DFT results

Bi2InS4I in C2/m, under biaxial strain of -1.5% in the (001) plane / r2SCAN meta-GGA / calculated minimum direct band gap 1.726 eV
C12H8N2O4 in P-1 / HSEsol / calculated minimum direct band gap 3.567 eV
ordered Hg0.6Zn0.4S in I-4m2 / MS0 / calculated minimum direct band gap 0.566 eV
C10H6O6 in C2/c, pressure: 6 GPa / HSE06+D3(BJ) / calculated minimum direct band gap 3.023 eV / hole eff. mass (directional harmonic avg.) 1.505 m0
C4H5N3O5 in P-1, under biaxial strain of -3.6% in the (001) plane / rVV10 / calculated minimum direct band gap 2.487 eV
cubic KTaO3, sheared by +1.5% between the [110] and [001] axes / GGA-PBEsol / calculated minimum direct band gap 2.651 eV; vs experimental value: unstrained KTaO3 (Pm-3m): smallest direct gap = 4.15 eV (295 K, spectroscopic ellipsometry)
BaBiSe2F in P4/nmm / evGW0@r2SCAN / calculated minimum direct band gap 0.761 eV
Li9NSe3 in Pm-3m, on the lattice of Li9NS3 / GGA-PBEsol / calculated minimum direct band gap 2.097 eV
ordered Cd0.8Zn0.2Se in I-4, under biaxial strain of -3.6% in the (001) plane / r2SCAN meta-GGA / calculated minimum direct band gap 1.081 eV
AgIn2AsSe2 in I-4m2 / r2SCANh / calculated minimum direct band gap 0.591 eV
CdSeO4 in Cmcm / GW (G₀W₀@r2SCAN) / calculated minimum direct band gap 4.904 eV
cesium silver phosphide CsAg2P in I4_1/amd, constrained to the CsAu2P lattice / HSE06 hybrid DFT / calculated minimum direct band gap 1.988 eV
ordered Sn2Si2H3Cl5 in P-1 / rVV10 / calculated minimum direct band gap 2.907 eV
potassium lutetium sulfide KLuS2 in P6_3/mmc / HSE03 / calculated minimum direct band gap 4.021 eV / hole eff. mass (directional harmonic avg.) 0.611 m0
barium lanthanum niobium oxide Ba2LaNbO6 in C2/m / HSE06 hybrid DFT / calculated minimum direct band gap 4.730 eV
SnZnSSe in P3m1, biaxially strained by +3% in the (0001) plane, cell otherwise fixed / DD-RSH-CAM / calculated minimum direct band gap 1.474 eV